Calculated properties

1. Hf2CuGe4 (No. 63), c < a < b setting: r2SCAN unit-cell edge length a 3.772 Å, length of lattice vector b 33.247 Å, lattice parameter c 3.755 Å; vs measured: a = 3.758, b = 32.94, c = 3.749 Å (diffraction, on the paper's own axes)